At the HSE06 level, BaSrHf2O6 in Imm2 shows a theoretical band gap of 5.35 eV.
According to HSE06@PBE, monoclinic BeCd₄Se₂Te₃ in Cm, No. 8 has a theoretical band gap of 1.32 eV.
At the vdW-DF level, SnMoSe4 in P-3m1 shows an electronic DOS in a window of about ±0.4 eV centered on the Fermi energy of 0.281 states/eV per atom.
At the PET-OMAD-S (machine-learned potential) level, rhombohedral ordered In₀.₂₅Ga₀.₂₅Al₀.₅P in R3m, No. 160 ((0001) in-plane biaxial strain of -2%) shows a lowest ω_opt(Γ) (< 0 if imaginary) of 48.56 cm⁻¹.
According to r²SCAN, tetragonal Al₃RuTi₂ in I4̄m2, No. 119 ((001) in-plane biaxial strain of +2.4%) has an electronic DOS in a window of about ±0.4 eV centered on the Fermi energy of 0.505 states/eV per atom.
At the PBE level, Pb2SSe in R-3m shows a V/N of 28.5 Å^3/atom.
At the r²SCAN level, cubic BaMgO₆SrTe in F4̄3m, No. 216 shows a V/N of 13.0 Å^3/atom.
At the PBE0@PBE level, trigonal ordered GaSe₀.₁₂₅S₀.₈₇₅ in P3m1, No. 156 (under 0.5 GPa) shows a theoretical band gap of 2.76 eV.
At the PET-OMat-S (machine-learned potential) level, L12 AuCu3 in Pm-3m (+1.6% biaxial strain in the (001) plane) shows a V/N of 13.5 Å^3/atom. In experiments on unstrained AuCu3 (Pm-3m), the volume is 13.08 Å³/atom (diffraction).
According to PBE, B1 hafnium(III) nitride has a C44 of 109.2 GPa, an isotropic Poisson ratio (VRH) of 0.265, an aggregate compressional wave velocity VP of 5.857 km/s, a transverse wave speed cT in a polycrystalline solid of 3.313 km/s and a Debye temperature from elastic constants of 485.8 K. Measurements on it find a C44 of 150 GPa (295 K, neutron scattering), a Poisson's ratio of 0.25 (cubic) and a Debye temperature of 291 K (NaCl type, 298 K, diffraction, X-ray Debye-Waller factors).
At the r²SCAN level, orthorhombic ordered Ca₀.₅Sr₀.₅TiO₃ in Pmm2, No. 25 shows a V/N of 11.8 Å^3/atom.
At the LDA level, B2 ruthenium monoaluminide in Pm3̄m, No. 221 ((111) in-plane biaxial strain of +1%) shows a lowest ω_opt(Γ) (< 0 if imaginary) of 310.3 cm⁻¹.
At the PBEsol level, trigonal Mo₂N₃Ta in P3̄m1, No. 164 (under 1.5 GPa) shows an electronic DOS in a window of about ±0.2 eV centered on the Fermi energy of 0.518 states/eV per atom.
At the PBEsol level, trigonal LaLiNb₃O₉Sr in P3m1, No. 156 (using the LiSrLaTi₃O₉ cell parameters) shows an electronic DOS in a window of about ±0.4 eV centered on the Fermi energy of 0.223 states/eV per atom.
According to PBEsol, orthorhombic scandium orthotantalate (ScTaO₄) in Pnc2, No. 30 (uniaxial strain ε = +0.8% along [001]) has a V/N of 11.6 Å^3/atom.
At the LDA level, AgZn in Pm-3m (on the lattice of CuZn) shows an incompressibility of 383 GPa.
According to SevenNet-l3i5 (machine-learned potential), orthorhombic ordered Ge₀.₃₇₅Si₀.₆₂₅ in Amm2, No. 38 (uniaxial strain ε = -1.6% along [010]) has a strain energy of 1.964 meV/atom and a uniaxial stress (tension positive) of -1.818 GPa.
At the HSE06@PBE level, gallium mononitride (GaN) shows a theoretical minimum vertical band gap of 2.929 eV. In the lab, it shows a band gap of 3.4 eV (wurtzite, optical).
According to r²SCAN, Al in Fm-3m has an incompressibility of 92 GPa. When it is measured, the bulk modulus is 75 GPa (adiabatic).
According to SevenNet-0 (machine-learned potential), orthorhombic InN₂Y in Imm2, No. 44 has a shear modulus (VRH average) of 78.84 GPa, a Young's modulus (Voigt–Reuss–Hill average) of 202.2 GPa, a max. Γ phonon freq. (computed cell) of 485.8 cm⁻¹ and an energy relative to the P4/nmm ordering of -13.32 meV/atom.
According to PBEsol, tetragonal Ba₂O₆SnZr in P4/mmm, No. 123 ((001) in-plane biaxial strain of +1%) has a lowest ω_opt(Γ) (< 0 if imaginary) of 82.70 cm⁻¹.
At the PBEsol level, orthorhombic EuGeZn in Immm, No. 71 shows an electronic DOS in a window of about ±0.2 eV centered on the Fermi energy of 1.719 states/eV per atom, a spin polarisation near the Fermi level of 90.90 % and a maximum local spin moment of 6.518 Bohr magnetons.
At the PBE level, rock-salt VN in Fm-3m shows a V/N of 8.7 Å^3/atom. As measured, it has a volume of 8.82 Å³/atom (293 K, diffraction).
According to PET-MAD-S 1.6 (machine-learned potential), trigonal GeSn₂Te₃ in P3̄m1, No. 164 ((112̄0) in-plane biaxial strain of +2%) has a V/N of 31.3 Å^3/atom.